DFT results

orthorhombic BiSc2SbO8 in Cmmm, no. 65 / r2SCAN / lattice constant a: 6.661 Å / unit-cell edge length b: 6.923 Å / unit-cell edge length c: 6.429 Å / crystal density: 6.145 g/cm³ / average distance from each atom to its closest neighbor: 2.020 Å / minimum interatomic distance: 1.963 Å
Ta3RhCo8 in P2/m, Nb substituting for Ta (next to 10 Co and 2 Rh), 1 in 6 / r2SCAN / lattice constant a: 5.144 Å / unit-cell edge length b: 3.634 Å / unit-cell edge length c: 8.116 Å / mean dopant–neighbour distance over the 12 closest atoms: 2.578 Å / volume change per atom: 0.021 %
orthorhombic Ba4SSe3 in Pmmm, no. 47 / HSE06 / lattice constant a: 4.649 Å / unit-cell edge length b: 6.584 Å / unit-cell edge length c: 9.308 Å
monoclinic ZnSrC2N4 in P21/m, no. 11, O_N (site 2 of 3), 1 out of 16 / HSE06 / lattice constant a: 3.633 Å / unit-cell edge length b: 6.473 Å / unit-cell edge length c: 10.06 Å / mean separation between the doped site and its nearest neighbour (NN): 1.256 Å / volume change per atom: -0.224 %
monoclinic SnAuSbTe3 in P21/m, no. 11 / PBEsol / lattice constant a: 8.363 Å / unit-cell edge length b: 4.282 Å / unit-cell edge length c: 9.869 Å
monoclinic Sn2InAu4Pd in Pm, no. 6, As_Sn (next to 6 Au, 2 In and 2 Pd), 1 out of 8 / PBEsol / lattice constant a: 5.000 Å / unit-cell edge length b: 4.974 Å / unit-cell edge length c: 6.212 Å / volume change per atom: 1.026 %
orthorhombic GaCuSiO4 in I212121, no. 24, Sb_Si, 1 out of 4 / r2SCAN / lattice constant a: 6.858 Å / unit-cell edge length b: 6.882 Å / unit-cell edge length c: 6.906 Å / volume change per atom: 3.163 %
Sc4CSeS in Imma / r2SCAN / lattice constant a: 7.175 Å / unit-cell edge length b: 10.33 Å / unit-cell edge length c: 7.415 Å / crystal density: 3.659 g/cm³ / average distance from each atom to its closest neighbor: 2.392 Å / average nearest-neighbor distance around Se (CN = 6): 2.600 Å
monoclinic Al5GaP4As2 in Cm, no. 8 / r2SCAN / lattice constant a: 14.52 Å / unit-cell edge length b: 3.908 Å / unit-cell edge length c: 9.327 Å
L12 SnPd3, Rh_Sn, 1 out of 8 / r2SCAN / lattice constant a: 3.993 Å / mean dopant–neighbour distance over the 12 closest atoms: 2.808 Å / volume change per atom: -1.127 %
La3Zn8In3 in C2/m / r2SCAN / lattice constant a: 14.31 Å / unit-cell edge length b: 9.766 Å / unit-cell edge length c: 4.491 Å
orthorhombic HfCuScSe4 in Imma, no. 74, Ag_Cu, 1 out of 4 / r2SCAN / lattice constant a: 7.744 Å / unit-cell edge length b: 7.770 Å / unit-cell edge length c: 10.98 Å / mean dopant–neighbour distance over the 4 closest atoms: 2.567 Å / volume change per atom: 2.207 %
rhombohedral SrGeF6 in R-3, no. 148 / PBEsol / lattice constant a: 5.655 Å / unit-cell edge length c: 14.57 Å
tetragonal NbNa2F6 in P42/mnm, no. 136, Sb_Nb, 1 out of 4 / r2SCAN / lattice constant a: 5.081 Å / unit-cell edge length c: 10.24 Å / mean dopant–neighbour distance over the 6 closest atoms: 2.200 Å / volume change per atom: 3.146 %
tetragonal BiPd5Se in P4/mmm, no. 123 / r2SCAN / lattice constant a: 4.182 Å / unit-cell edge length c: 7.011 Å
tetragonal RuO2 in P42/mnm, no. 136, F_O, 1 out of 16 / r2SCAN / lattice constant a: 4.497 Å / unit-cell edge length c: 3.124 Å / mean dopant–neighbour distance over the 3 closest atoms: 2.090 Å / volume change per atom: 1.007 %
tetragonal In2Zr9Sc in P4/mmm, no. 123, Mg_In, 1 out of 8 / r2SCAN / lattice constant a: 4.490 Å / unit-cell edge length c: 13.53 Å / mean dopant–neighbour distance over the 12 closest atoms: 3.180 Å / volume change per atom: 0.052 %
monoclinic GaCdCuS3 in Cm, no. 8, O_S (next to 2 Cd, 1 Cu and 1 Ga), 1 out of 18 / r2SCAN / lattice constant a: 12.79 Å / unit-cell edge length b: 3.829 Å / unit-cell edge length c: 5.520 Å / mean dopant–neighbour distance over the 4 closest atoms: 2.341 Å / volume change per atom: -1.254 %
monoclinic MgSr2TeO6 in C2/m, no. 12, Se_O (5-fold site), 1 out of 24 / HSE06 / lattice constant a: 10.00 Å / unit-cell edge length b: 5.603 Å / unit-cell edge length c: 5.639 Å / mean dopant–neighbour distance over the 2 closest atoms: 2.424 Å / volume change per atom: 5.402 %
tetragonal GaAu5Sr in I-4m2, no. 119 / r2SCAN / lattice constant a: 7.229 Å / unit-cell edge length c: 5.312 Å / crystal density: 13.66 g/cm³ / average distance from each atom to its closest neighbor: 2.811 Å / minimum interatomic distance: 2.656 Å
trigonal La3Te2S in P-3m1, no. 164 / r2SCAN / lattice constant a: 4.401 Å / unit-cell edge length c: 11.14 Å
CaZrO3 in R3c / r2SCAN / lattice constant a: 5.665 Å / unit-cell edge length c: 14.36 Å / crystal density: 4.476 g/cm³ / average distance from each atom to its closest neighbor: 2.110 Å / minimum interatomic distance: 2.052 Å [measured: CaZrO3 (perovskite type, Pnma): density = 4.621 g/cm³ (X-ray cell volume)]
rhombohedral Cu3Ni in R-3m, no. 166, Au_Cu (site 3 of 4), doped with 4.17% gold / r2SCAN / lattice constant a: 2.521 Å / unit-cell edge length c: 49.48 Å / mean dopant–neighbour distance over the 12 closest atoms: 2.573 Å / volume change per atom: 2.020 %
tetradymite-type Bi2Te2Se / r2SCAN+rVV10 / lattice constant a: 4.305 Å / unit-cell edge length c: 30.98 Å [measured: a = 4.284, c = 29.669 Å (X-ray diffraction)]